Simulation summary

With PBE+D3(BJ), we obtain for hexagonal TaMoS₄ (P-6m2) a formation energy from the elements of -1.09 eV per atom.

With MACE-MPA-0 (machine-learned potential), we obtain for LuScGeSiO7 (P1) a formation energy from the elements of -3.08 eV per atom.

With optB86b-vdW, we obtain for hexagonal molybdenum phosphide (remark: doubtful: it includes the strain energy of another functional's geometry) a formation energy from the elements of -0.68 eV per atom.

With optB86b-vdW, we obtain for orthorhombic SZO (Imma) (remark: doubtful: it includes the strain energy of another functional's geometry) a formation energy from the elements of -3.57 eV per atom. As measured, SrZrO3 (Pnma) has a formation enthalpy of -1767.3 kJ/mol, or -3.6634 eV/atom (298 K).

Calculations on orthorhombic TaNbO₅ (Pmc2₁) with PBE yield a formation energy from the elements of -2.73 eV per atom.

Calculations on an isolated sheet of hexagonal Ga₂TeSe (P6₃mc) (1-layer) with r2SCAN+D3(BJ) yield a formation energy from the elements of -0.46 eV per atom.

Calculations on orthorhombic In₂PBr (Pmn2₁) with PET-OMAD-S (machine-learned potential) yield a formation energy from the elements of -0.24 eV per atom.

With WC, we obtain for an isolated sheet of TaMoTeSe₃ a formation energy from the elements of -0.58 eV per atom.

Calculations on tetragonal Mo₂Cr (I4/mmm) with rVV10 (remark: doubtful: it includes the strain energy of another functional's geometry) yield a formation energy from the elements of 0.08 eV per atom.

Calculations on GaAlSbP (Cm) with PBE (remark: doubtful: it includes the strain energy of another functional's geometry) yield a formation energy from the elements of -0.28 eV per atom.

Calculations on monoclinic magnesium metasilicate (C2/m) with RPBE (remark: doubtful: it includes the strain energy of another functional's geometry) yield a formation energy from the elements of -2.39 eV per atom. Experiment gives MgSiO3 (enstatite, Pbca) a formation enthalpy of -1550 kJ/mol (298 K).

Calculations on Ga3Sb2P (Imm2) with PBE+D3(BJ) yield a formation energy from the elements of -0.18 eV per atom.

With PBEsol, we obtain for Hf2GeSiO8 (Pm) a formation energy from the elements of -2.84 eV per atom.

Calculations on PtNiS2 (R3m) with SevenNet-l3i5 (machine-learned potential) (remark: doubtful: it includes the strain energy of another functional's geometry) yield a formation energy from the elements of -0.14 eV per atom.

Calculations on monoclinic iridium ditelluride (C2/m) with r2SCAN (remark: doubtful: it includes the strain energy of another functional's geometry) yield a formation energy from the elements of -0.35 eV per atom.

Calculations on monoclinic Sr₆Ca₃La₅ (Pm) with PBEsol yield a formation energy from the elements of 0.13 eV per atom.

With PET-OMat-S (machine-learned potential), we obtain for trigonal Cd₃SSeTe (P3m1) a formation energy from the elements of -0.55 eV per atom.

With PBE, we obtain for orthorhombic Ru₂IrAg (Pmmm) a formation energy from the elements of 0.36 eV per atom.

With PBE+D3, we obtain for monoclinic Bi₄Se₅Te (C2/m) a formation energy from the elements of -0.36 eV per atom.

With PET-OMAD-S (machine-learned potential), we obtain for Pd4Se (P-421c) a formation energy from the elements of -0.16 eV per atom.

Calculations on NaLiTaVO6 (R3) with LDA yield a formation energy from the elements of -2.78 eV per atom.

With r2SCAN, we obtain for cubic Ga₄Sb₃As (P-43m) (remark: doubtful: it includes the strain energy of another functional's geometry) a formation energy from the elements of -0.26 eV per atom.

Calculations on monoclinic Mn₄CoIr₃Si₄ (Pm) with PET-OMat-S (machine-learned potential) yield a formation energy from the elements of -0.52 eV per atom.

With PBE+D3(BJ), we obtain for an isolated sheet of monoclinic Hf₃Zr₂S₁₀ (C2/m) (1-layer) a formation energy from the elements of -1.59 eV per atom.

With PET-OMAD-S+D3(BJ) (machine-learned potential), we obtain for 2H ε-gallium selenide a formation energy from the elements of -0.52 eV per atom. As measured, it has a formation enthalpy of -159 kJ/mol (298 K).

Calculations on trigonal In₃Al₃N₄P₂ (P3m1) with MACE-MPA-0 (machine-learned potential) yield a formation energy from the elements of -0.35 eV per atom.

With MACE-MPA-0 (machine-learned potential), we obtain for tetragonal Mg₂SnZrO₆ (I4/m) a formation energy from the elements of -2.38 eV per atom.

With PET-OMAD-S (machine-learned potential), we obtain for trigonal ScGaN₂ (P3m1) a formation energy from the elements of -1.13 eV per atom.

Calculations on PtNiCu2 (Cm) with r2SCAN (remark: doubtful: it includes the strain energy of another functional's geometry) yield a formation energy from the elements of -0.05 eV per atom.

Calculations on rhombohedral MgZnO₂ (R3m) with BLYP (remark: doubtful: it includes the strain energy of another functional's geometry) yield a formation energy from the elements of -2.22 eV per atom.

Calculations on PdTeSe (P3m1) with PBEsol (remark: doubtful: it includes the strain energy of another functional's geometry) yield a formation energy from the elements of -0.34 eV per atom.

Calculations on orthorhombic Sb₂Se₂S (Pnma) with MACE-MPA-0+D3(BJ) (machine-learned potential) yield a formation energy from the elements of -0.31 eV per atom.